crystal, symmetry, case, functional, remark, result, measured
CsRbO2, Imm2, "(100) surface, 6.3 Å film", r2SCAN, -, ionization energy 2.0 eV, -
VNbC2, R-3m, "(10-10) surface plane, 5.3 Å thin film", PBE, -, workfunction 4.1 eV, -
NaCl-type rubidium hydride, -, "(110) surface plane, 12.6 Å thin film", r2SCAN, -, ionization energy 3.3 eV, -
antimony trisulfide, C2/m, "ultrathin sheet, 2L", PBE+D3(BJ), -, cleavage energy Ecl 0.3 J/m2, -
C2As2Te, P-3m1, "ultrathin sheet, 2L", PBEsol+D3(BJ), -, workfunction 4.7 eV, -
Si2CGe, Pmn2_1, "(100) surface plane, 10.1 Å thin film", r2SCAN, -, conduction band minimum below the vacuum level 4.7 eV, -
ordered Zr0.5Ti0.5GeSi, C2, -, PBEsol, -, shortest nearest-neighbor distance 2.618 Å, -
CoNiB, Ima2, "(010) surface plane, 9.9 Å thin film", LDA, -, mean density of states in a window of roughly ±0.2 eV centred on EF 1.017 states/eV per atom; DOS spin polarization near EF -18.40 %; maximum local spin moment 1.239 μ_B, -
B3SbAs2, Imm2, "(010) surface plane, 5.2 Å thin film", SCAN, doubtful: it includes the strain energy of another functional's geometry, E_surf 1.6 J/m2, -
LiSbTe2, P-3m1, "(10-10) surface, 14.8 Å film", HSE06, -, ionization energy 5.2 eV, -
tetragonal molybdenum disilicide, -, -, PET-OMat-S (machine-learned potential), -, volume 14 Å³/atom, volume 13.42 Å³/atom (diffraction)
GeSn3Si2N8, Pm, -, PBEsol, -, D_calc 5.175 g/cm³; nearest-neighbor distance averaged over all atoms 1.835 Å; unit cell dimension a 8.287 Å; unit cell dimension b 3.176 Å; lattice parameter c 8.371 Å; conventional-cell β 119.6 °, -